{"compound": "cadmium(II) telluride (CdTe)", "system": "-2% (111) biaxial strain", "experiment": "unstrained CdTe (F-43m): volume 34.01 Å³/atom (diffraction)", "method": "DFT-r2SCAN", "cell volume per atom [Å³/atom]": 34.4}
{"compound": "Ge5Sn", "space_group": "Imm2", "method": "DFT-r2SCAN", "theoretical E_gap [eV]": 0.00}
{"compound": "In2AlGaSe4", "space_group": "I-42m", "system": "cell parameters taken from In2AlGaTe4", "method": "DFT-r2SCAN", "remark": "without LO-TO splitting", "highest phonon wavenumber at q = 0 (without LO–TO splitting) [cm^-1]": 339}
{"compound": "LiCu2Ni", "space_group": "P4/mmm", "method": "DFT-HSE06", "theoretical E_gap [eV]": 0.00}
{"compound": "HfTiC", "space_group": "Pmn2_1", "method": "DFT-r2SCAN", "room-temperature resistivity [micro-ohm cm]": 32.3}
{"compound": "Al4PAs2Sb", "space_group": "R3m", "method": "PET-OMAD-S (machine-learned potential)", "incompressibility [GPa]": 65}
{"compound": "ZrAuCuSn", "space_group": "F-43m", "method": "DFT-r2SCAN", "remark": "doubtful", "mean magnitude of the group velocity on the Fermi surface [10⁵ m/s]": 4.586}
{"compound": "InHBrI", "space_group": "R3m", "system": "cell parameters taken from YHBrI", "method": "rVV10", "average nearest-neighbor distance [Å]": 2.688, "average distance from the In site to its 3 nearest neighbors [Å]": 2.273}
{"compound": "Hf3ZrN", "space_group": "Pm-3m", "method": "DFT-PBEsol", "unscreened plasma energy averaged over polarisation directions [eV]": 4.555, "direction-averaged ρλ [10⁻¹⁶ Ω m²]": 10.25, "Poisson's ratio from the Hill-averaged bulk and shear moduli": 0.270, "aggregate compressional wave velocity VP [km/s]": 4.710, "transverse elastic wave velocity in the polycrystal [km/s]": 2.643, "θD from elastic constants [K]": 335.1}
{"compound": "SrAgO2", "space_group": "P4/mmm", "method": "SevenNet-l3i5 (machine-learned potential)", "lowest zone-center optical phonon frequency (negative if imaginary) [cm^-1]": 85.65}
{"compound": "pyrochlore lutetium dititanate", "method": "DFT-PBEsol", "cell volume per atom [Å³/atom]": 11.2}
{"compound": "Ti4AlN2S", "space_group": "P-6m2", "method": "MACE-MPA-0 (machine-learned potential)", "heat of formation [eV per atom]": -1.41}
{"compound": "YScIn2N4", "space_group": "P2/m", "method": "DFT-PBEsol", "θD from elastic constants [K]": 536.5}
{"compound": "MoIr", "space_group": "P4/mmm", "method": "r2SCAN+rVV10", "heat of formation [eV per atom]": -0.31}
{"compound": "MgHgZn2Te4", "space_group": "P-4m2", "system": "cell parameters taken from CdHgZn2Te4", "method": "DFT-HSE06", "lowest zone-center optical phonon frequency (negative if imaginary) [cm^-1]": 30.62}
{"compound": "Zr3Al3Si2C4", "space_group": "P-3m1", "system": "cell parameters taken from Ti3Al3Si2C4", "method": "DFT (LDA)", "theoretical E_gap [eV]": 0.00}